Formula & Space group & System & Functional & Remark & Result & expt. \\
\hline
cooperite (PtS) & - & - & vdW-DF2 & - & formation energy -0.48 eV per atom & formation enthalpy = -81.6 kJ/mol (cooperite) \\
Gd$_{3}$Ga$_{5}$O$_{12}$ & Ia$\bar{3}$d, cubic & - & r2SCAN & - & formation energy -2.77 eV per atom & - \\
VCl3 & R-3 & - & optB88-vdW & - & calculated band gap 0.00 eV & VCl3 (R-3): band gap = 2.08 eV (film, 1 layer, 4.3 K, scanning tunnelling spectroscopy) \\
TlPbI$_{3}$ & Cmcm, orthorhombic & - & AM05 & - & volume 41.5 Å³ per atom & volume = 40.81 Å³/atom (diffraction) \\
CaMgSi & Pnma, orthorhombic & - & revTPSS & - & volume 22.7 Å³ per atom & volume = 22.93 Å³/atom (296 K, diffraction) \\
hematite (Fe$_{2}$O$_{3}$) & - & - & PBE+D3 & - & lattice constant a 4.983 Å; lattice constant c 13.782 Å & a = 5.03, c = 13.76 Å (hematite, powder, natural mineral in iron ore, XRD Rietveld refinement) \\
LiNbO3-type LiTaO$_{3}$ & - & - & r2SCAN & - & calculated band gap 4.36 eV & band gap = 4.6 eV \\
YNi$_{2}$B$_{2}$C & I4/mmm, tetragonal & - & r²SCAN, Reuss's bound at 300 K & - & bulk modulus 186 GPa & bulk modulus = 180 GPa (body-centred tetragonal borocarbide, single crystal, resonant ultrasound spectroscopy) \\
Rb2CuVS4 & Fddd & - & PBE & - & lattice constant a 5.454 Å; lattice constant b 13.666 Å; lattice constant c 24.021 Å & a = 5.448, b = 13.31, c = 23.431 Å (293 K, diffraction, on the paper's own axes) \\
La4FeSb2S10 & Pbcm & - & r²SCAN+D4 & - & lattice constant a 15.055 Å; lattice constant b 7.643 Å; lattice constant c 13.296 Å & a = 15.066, b = 7.59, c = 13.341 Å (293 K, diffraction, on the paper's own axes) \\
diaspore (AlO(OH)) & Pnma, orthorhombic & - & HSEsol & - & calculated band gap 7.90 eV & - \\
CuSe$_{3}$Br & Pmna, orthorhombic & - & optB88-vdW & - & elastic constant C33 57.5 GPa; elastic constant C44 13.9 GPa; elastic constant C66 8.7 GPa & - \\
monoclinic GeP & C2/m, monoclinic & - & r²SCAN+D3 & - & volume 21.2 Å³ per atom & volume = 20.75 Å³/atom (90 K, diffraction) \\
B2 LaAg & - & - & r²SCAN+D3 & - & formation energy -0.24 eV per atom & - \\
fluorite-type PrH$_{2}$ & - & - & PBE0 & - & formation energy -0.73 eV per atom & formation enthalpy = -200 kJ/mol (single crystal, 298 K) \\
alpha-La$_{2}$S$_{3}$ & - & - & r²SCAN+D4 & - & volume 25.0 Å³ per atom & volume = 25.78 Å³/atom (diffraction) \\
aragonite CaCO3 & Pnma & - & r²SCAN+rVV10 & - & lattice constant a 5.644 Å; lattice constant b 4.940 Å; lattice constant c 7.907 Å & a = 7.15, b = 8.48, c = 4.13 Å (diffraction, on the paper's own axes) \\
KClO4 & Pnma & - & r²SCAN+rVV10 & - & formation energy -0.80 eV per atom & formation enthalpy = -432.75 kJ/mol (298 K) \\
rock-salt YS & Fm$\bar{3}$m, cubic & - & PBE+D3 & - & volume 20.4 Å³ per atom & volume = 20.65 Å³/atom (diffraction) \\
Bi$_{2}$CdS$_{4}$ & C2/m, monoclinic & - & HSE06+D3 & - & calculated band gap 1.95 eV & - \\
Rh$_{2}$Si & Pnma, orthorhombic & - & LAK & - & formation energy -0.72 eV per atom & - \\
B$_{6}$P & R$\bar{3}$m, rhombohedral & on the r2SCAN structure & G0W0@PBE & - & calculated band gap 3.27 eV & band gap = 3.3 eV (boron carbide type, 300 K, indirect, E perpendicular to c, optical absorption) \\
marcasite-type CrSb$_{2}$ & - & - & vdW-DF3-opt2 & in its own antiferromagnetic order & net magnetic moment 0.00 μB per atom & CrSb2 (I4/mcm): saturation moment per atom = 0.4 μB (saturation moment) \\
zinc-blende GaP & - & - & PBE+D3 & - & formation energy -0.41 eV per atom & formation enthalpy = -103.8 kJ/mol (from red phosphorus) \\
MAX-phase Ti$_{2}$GaN & - & - & vdW-DF3-opt2 & - & volume 12.8 Å³ per atom & - \\
ilmenite NiTiO$_{3}$ & - & - & r²SCAN+U, with HSE06's ε∞ & - & static dielectric constant 18.1 & static permittivity = 17.8 (ceramic, microwave frequency (GHz)) \\
NaClO$_{3}$ & P2$_{1}$3, cubic & - & PBE0 & - & lattice constant a 6.618 Å & a = 6.55 Å (NaClO3 type) \\
Tl-2212 (Tl$_{2}$Ba$_{2}$CaCu$_{2}$O$_{8}$) & - & - & LDA & - & formation energy -1.81 eV per atom & - \\
K$_{2}$WO$_{4}$ & C2/m, monoclinic & - & r²SCANh & - & formation energy -2.35 eV per atom & formation enthalpy = -1581 kJ/mol \\
BaMnF4 & Cmc21 & - & vdW-DF3-opt2 & - & formation energy -3.25 eV per atom & - \\
palmierite-type Sr$_{3}$(PO$_{4}$)$_{2}$ & - & - & vdW-DF2 & - & lattice constant a 5.519 Å; lattice constant c 20.168 Å & a = 5.39, c = 19.785 Å (diffraction) \\
CdCl$_{2}$ & R$\bar{3}$m, rhombohedral & on the r2SCAN+rVV10 structure & PBE0 & - & calculated band gap 5.64 eV & band gap = 6.4 eV (single crystal, near-normal-incidence reflectance) \\